Calculated properties

η2-AlCu (C2/m), +1.5% biaxial strain in the (001) plane / BLYP / computed band gap 0.00 eV [experimental value: unstrained AlCu (C2/m): band gap 0 eV (metallic, no gap)]
Nb₅VCoAg (Pmm2, No. 25) / PET-OMat-S (machine-learned potential) / bulk modulus 169 GPa
Mn₄Fe₃Al (Immm, No. 71) / MACE-MPA-0 (machine-learned potential) / shear modulus (Hill average) 68.41 GPa / Young's modulus (Hill average) 176.8 GPa / Poisson's ratio (Hill average) 0.293 / longitudinal speed of sound in a polycrystal 5.556 km/s / transverse speed of sound in a polycrystal 3.008 km/s / elastic Debye temperature 444.4 K
Lu5Ru4In (P4/mmm) / DFT-r2SCAN / density 11.84 g/cm³ / mean distance to the nearest neighbour 2.883 Å / lattice constant a 3.347 Å / lattice constant c 17.45 Å / mean distance from the Lu site to its first shell of neighbours 3.032 Å
Bi₂O₃ (P31c, No. 159), (0001) plane strained biaxially by -2.4% / DFT-PBEsol / energy relative to the unstrained cell 8.819 meV/atom / mean in-plane stress, positive in tension -3.982 GPa
Sr₃GeO₅ (P4̄3m, No. 215) / DFT-HSE06 / volume 16.6 Å³ per atom
Fe₈GaC₄ (I4/m, No. 87), keeping the Fe₈GaN₄ lattice / PBEsol+DMFT / largest lasting moment of a d shell in the paramagnet 0.899 μB / largest instantaneous moment of a d shell 1.933 μB / mass enhancement of the quasiparticles 2.068
SnTaMoS₆ (P3m1, No. 156), at a pressure of 3 GPa / r2SCAN+rVV10 / change in volume -6.041 %
Mn₃Ag₂ (I4/mmm, No. 139) / PBEsol+SOC / computed band gap 0.00 eV
Ga2PAs (P-3m1) / DFT-HSE06 / density of states within about 0.4 eV of the Fermi level 0.268 states/eV per atom
Zn3N2 (P-3m1) / DFT-HSE06 (remark: doubtful) / computed band gap 0.55 eV [experimental value: Zn3N2 (Ia-3): optical gap 1.28 eV (film, optical transmission)]
CaTiH₄ (R3̄m, No. 166) / optB88-vdW / energy of formation -0.51 eV per atom
AgMnF3 (Pm-3m), on the lattice of AgZnF3 / DFT-HSE06 / net moment 1.00 μB per atom
C₇H₉NO₂S (P1, No. 1), (100) plane strained biaxially by +0.75% / r2SCAN+D3(BJ) / energy relative to the unstrained cell 0.080 meV/atom / mean in-plane stress, positive in tension 0.243 GPa
cubic PbHfO3 (Pm-3m) / optB88-vdW / volume 14.1 Å³ per atom [experimental value: PbHfO3 (Pbam): volume 14.10 Å³/atom (100 K, diffraction)]
Li2SnGeSe4 (I-42m) / mBEEF (remark: doubtful: it relaxed to a cell whose proportions differ from the given one's by over 8%) / mean electron mass 0.33 electron masses
B2 RhAl (Pm-3m), +1% biaxial strain in the (110) plane / HSEsol / density of states within about 0.2 eV of the Fermi level 0.176 states/eV per atom / mean Fermi velocity 8.086 10⁵ m/s
Sr₂LuBiO₆ (C2/m, No. 12), (010) plane strained biaxially by +1.6% / DFT-PBEsol / computed band gap 1.66 eV
InYAl₂N₄ (P3m1, No. 156) / DFT-PBEsol / density 4.846 g/cm³ / mean distance to the nearest neighbour 1.984 Å / lattice constant a 3.371 Å / lattice constant c 10.93 Å / mean distance from the Y site to its 4 nearest neighbours 2.171 Å
Cs₂PtBi₂ (Cmcm, No. 63) / DFT-PBEsol / bulk modulus 14 GPa
Rb₈AgAuBr₆ (Immm, No. 71) / DFT-r2SCAN (remark: doubtful) / mean electron mass 0.78 electron masses
Mg₂Sc₂MnS₆ (C2/m, No. 12) / PBEsol+DMFT / computed band gap 1.45 eV
HfPd₄Al₃ (R3̄m, No. 166) / LAK / energy of formation -0.71 eV per atom
Ba₃Bi₄O₉ (R32, No. 155) / DFT-PBEsol / density 7.577 g/cm³ / mean distance to the nearest neighbour 2.270 Å / lattice constant a 6.293 Å / lattice constant c 26.68 Å / mean distance from the Bi site to its first shell of neighbours 2.421 Å
Sc₃IrO₆ (R3̄, No. 148), (0001) plane strained biaxially by -1% / DFT-r2SCAN / strain normal to the (0001) plane 1.258 %
CoPtNi2Si5 (Imm2) / DFT-HSE06 / computed band gap 0.00 eV
ZrTiSSe₃ (Pm, No. 6), +1% [001] uniaxial strain / r2SCAN+rVV10 / energy relative to the unstrained cell 0.751 meV/atom / uniaxial stress, positive in tension 1.163 GPa
InAlPSb (P4̄m2, No. 115) / DFT-PBEsol / bulk modulus 60 GPa
M-Nb₂O₅ (I4/mmm, No. 139), +2% [110] uniaxial strain / DFT-PBEsol (remark: without LO-TO splitting) / top optical phonon 987 cm⁻¹ [experimental value: unstrained Nb2O5 (H, P2/m): highest zone-centre phonon 995 cm⁻¹ (298 K)]
MgCrRh₂ (P4/mmm, No. 123) / PET-OMat-S (machine-learned potential) / elastic constant C44 95.99 GPa / Poisson's ratio (Hill average) 0.317 / longitudinal speed of sound in a polycrystal 5.075 km/s / transverse speed of sound in a polycrystal 2.625 km/s / elastic Debye temperature 359.9 K
Gd₂AgZn (P4/mmm, No. 123), (001) plane strained biaxially by -1% / DFT-r2SCAN / volume 23.4 Å³ per atom
NiAg8In5 (Amm2), at 5 GPa / DFT (LDA) / density of states within about 0.4 eV of the Fermi level 0.329 states/eV per atom